Computed values

## cubic VRu2Si (No. 225), at a pressure of 2.5 GPa
r2SCAN results
remark: not the ground state
lattice parameter a: 5.882 angstrom
ρ_calc: 9.179 g/cm^3
mean nearest-neighbour distance: 2.547 angstrom
shortest V–X distance (X in the first shell): 2.547 angstrom
distance from vanadium to the furthest atom in its first coordination sphere: 2.547 angstrom
ΔV/V: -0.878 %

## chalcopyrite silver aluminum ditelluride
r2SCAN results
lattice parameter a: 6.369 angstrom
unit-cell edge length c: 12.10 angstrom
ρ_calc: 5.278 g/cm^3
mean nearest-neighbour distance: 2.675 angstrom
average nearest-neighbor distance around Ag (CN = 4): 2.796 angstrom
expt.: a = 6.309, c = 11.85 Å (chalcopyrite, 298 K)

## cubic ZrNi4Ag (No. 216)
r2SCAN results
lattice parameter a: 6.777 angstrom
ρ_calc: 9.257 g/cm^3
mean nearest-neighbour distance: 2.526 angstrom
shortest Ni–X distance (X in the first shell): 2.384 angstrom
distance from nickel to the furthest atom in its first coordination sphere: 2.408 angstrom

## Cs3Cd2Cl7 (I4/mmm)
r2SCAN results
lattice parameter a: 5.277 angstrom
unit-cell edge length c: 27.44 angstrom
ρ_calc: 3.788 g/cm^3
mean nearest-neighbour distance: 2.853 angstrom

## tetragonal Li2PbGeS4 (No. 121)
r2SCAN results
lattice parameter a: 6.523 angstrom
unit-cell edge length c: 7.871 angstrom
ρ_calc: 4.184 g/cm^3
mean nearest-neighbour distance: 2.384 angstrom
shortest Pb–X distance (X in the first shell): 3.070 angstrom
distance from lead to the furthest atom in its first coordination sphere: 3.227 angstrom
expt.: a = 6.522, c = 7.76 Å, density = 4.244 g/cm³ (tetragonal, 173 K, calculated from X-ray cell)

## alpha-molybdenum(IV) telluride, biaxially strained by -3% in the (0001) plane
r2SCAN+rVV10 results
lattice parameter a: 3.440 angstrom
unit-cell edge length c: 14.44 angstrom
ρ_calc: 7.883 g/cm^3
mean nearest-neighbour distance: 2.705 angstrom
shortest Te–X distance (X in the first shell): 2.705 angstrom
distance from tellurium to the furthest atom in its first coordination sphere: 2.705 angstrom
expt.: unstrained MoTe2 (2H, P63/mmc): a = 3.519, c = 13.964 Å (slightly Te-deficient, MoTe2-x with x 0.01 to 0.1); unstrained MoTe2 (hexagonal, P63/mmc): density = 7.7 g/cm³ (298 K)

## TiRh7 (Fm-3m)
r2SCAN results
lattice parameter a: 7.617 angstrom
ρ_calc: 11.55 g/cm^3
mean nearest-neighbour distance: 2.693 angstrom
shortest Rh–X distance (X in the first shell): 2.693 angstrom
distance from rhodium to the furthest atom in its first coordination sphere: 2.693 angstrom

## monoclinic Sc2ZrPdPt2 (No. 15), biaxially strained by +1% in the (001) plane
r2SCAN results
lattice parameter a: 5.590 angstrom
lattice parameter b: 15.26 angstrom
unit-cell edge length c: 5.495 angstrom
ρ_calc: 9.890 g/cm^3
mean nearest-neighbour distance: 2.754 angstrom
shortest Zr–X distance (X in the first shell): 2.747 angstrom

## RuO4 (I-42m)
HSE06+D3 results
lattice parameter a: 4.536 angstrom
unit-cell edge length c: 8.126 angstrom
ρ_calc: 3.279 g/cm^3
mean nearest-neighbour distance: 1.670 angstrom
shortest Ru–X distance (X in the first shell): 1.670 angstrom
distance from ruthenium to the furthest atom in its first coordination sphere: 1.670 angstrom
expt.: RuO4 (monoclinic, C2/c): density = 3.29 g/cm³ (298 K)

## WMoSi2C4 (P3m1)
r2SCAN results
lattice parameter a: 3.101 angstrom
unit-cell edge length c: 11.04 angstrom
ρ_calc: 6.940 g/cm^3
mean nearest-neighbour distance: 1.922 angstrom
shortest C–X distance (X in the first shell): 1.881 angstrom
distance from carbon to the furthest atom in its first coordination sphere: 2.118 angstrom

## HSbS2 (C2/m), +1.6% biaxial strain in the (010) plane
r2SCAN+D3(BJ) results
lattice parameter a: 14.81 angstrom
lattice parameter b: 3.884 angstrom
unit-cell edge length c: 6.029 angstrom
ρ_calc: 3.597 g/cm^3
mean nearest-neighbour distance: 1.888 angstrom
shortest H–X distance (X in the first shell): 1.351 angstrom

## GaAlN2 (I-42d), -0.75% biaxial strain in the (001) plane
r2SCAN results
lattice parameter a: 4.401 angstrom
unit-cell edge length c: 8.947 angstrom
ρ_calc: 4.781 g/cm^3
mean nearest-neighbour distance: 1.900 angstrom
shortest N–X distance (X in the first shell): 1.882 angstrom
distance from nitrogen to the furthest atom in its first coordination sphere: 1.951 angstrom

## HfTaNbC2 (Imm2)
r2SCAN results
lattice parameter a: 3.218 angstrom
lattice parameter b: 4.351 angstrom
unit-cell edge length c: 9.844 angstrom
ρ_calc: 11.48 g/cm^3
mean nearest-neighbour distance: 2.200 angstrom
shortest Ta–X distance (X in the first shell): 2.174 angstrom

## hexagonal ordered Ca2NCl0.5I0.5 (No. 187), at a pressure of 4 GPa
HSE06 results
lattice parameter a: 3.658 angstrom
unit-cell edge length c: 13.59 angstrom
ρ_calc: 3.698 g/cm^3
mean nearest-neighbour distance: 2.583 angstrom
shortest Ca–X distance (X in the first shell): 2.425 angstrom
distance from calcium to the furthest atom in its first coordination sphere: 2.427 angstrom

## hexagonal CaIrAs (No. 187)
r2SCAN results
lattice parameter a: 4.125 angstrom
unit-cell edge length c: 4.314 angstrom
ρ_calc: 8.026 g/cm^3
mean nearest-neighbour distance: 2.659 angstrom

## hexagonal KPbSb (No. 186)
r2SCAN results
lattice parameter a: 4.576 angstrom
unit-cell edge length c: 12.68 angstrom
ρ_calc: 5.315 g/cm^3
mean nearest-neighbour distance: 3.172 angstrom

## tetragonal PdNiCuSn (No. 119)
PBEsol results
lattice parameter a: 3.893 angstrom
unit-cell edge length c: 7.374 angstrom
ρ_calc: 10.32 g/cm^3
mean nearest-neighbour distance: 2.681 angstrom

## monoclinic ScSb2Se2S2Br (No. 12), uniaxial [010] strain of +2%
r2SCAN+D3(BJ) results
lattice parameter a: 12.44 angstrom
lattice parameter b: 3.880 angstrom
unit-cell edge length c: 9.273 angstrom
ρ_calc: 4.890 g/cm^3
mean nearest-neighbour distance: 2.693 angstrom
shortest Se–X distance (X in the first shell): 2.690 angstrom

## tetragonal lithium tetrathioantimonate (No. 121)
HSE06 results
lattice parameter a: 5.648 angstrom
unit-cell edge length c: 10.93 angstrom
ρ_calc: 2.580 g/cm^3
mean nearest-neighbour distance: 2.381 angstrom
average nearest-neighbor distance around S (CN = 4): 2.421 angstrom

## La2GaSi3 (C2)
r2SCAN results
lattice parameter a: 6.169 angstrom
lattice parameter b: 13.98 angstrom
unit-cell edge length c: 4.332 angstrom
ρ_calc: 5.389 g/cm^3
mean nearest-neighbour distance: 2.617 angstrom
average nearest-neighbor distance around Si (CN = 3): 2.421 angstrom

## YPdHgGe2 (F222)
r2SCAN results
lattice parameter a: 5.960 angstrom
lattice parameter b: 5.991 angstrom
unit-cell edge length c: 11.05 angstrom
ρ_calc: 9.110 g/cm^3
mean nearest-neighbour distance: 2.653 angstrom
average nearest-neighbor distance around Hg (CN = 8): 2.808 angstrom

## tetragonal MgZn2O3 (No. 119), biaxially strained by -2.25% in the (110) plane
r2SCAN results
lattice parameter a: 3.253 angstrom
unit-cell edge length c: 13.25 angstrom
ρ_calc: 4.815 g/cm^3
mean nearest-neighbour distance: 1.963 angstrom
shortest Mg–X distance (X in the first shell): 1.954 angstrom
distance from magnesium to the furthest atom in its first coordination sphere: 1.954 angstrom

## cubic aluminium nitride (No. 216), at a pressure of 6 GPa
r2SCAN results
lattice parameter a: 4.328 angstrom
ρ_calc: 3.358 g/cm^3
mean nearest-neighbour distance: 1.874 angstrom
shortest N–X distance (X in the first shell): 1.874 angstrom
distance from nitrogen to the furthest atom in its first coordination sphere: 1.874 angstrom
ΔV/V: -2.647 %
expt.: AlN (hexagonal, P63mc) at ambient pressure: density = 3.26 g/cm³ (theoretical); AlN (zincblende, F-43m) at ambient pressure: a = 4.38 Å

## monoclinic Au2HgSiS3Te (No. 8), biaxially strained by +1.5% in the (001) plane
r2SCAN results
lattice parameter a: 9.251 angstrom
lattice parameter b: 7.839 angstrom
unit-cell edge length c: 7.152 angstrom
ρ_calc: 6.853 g/cm^3
mean nearest-neighbour distance: 2.309 angstrom
shortest Te–X distance (X in the first shell): 2.557 angstrom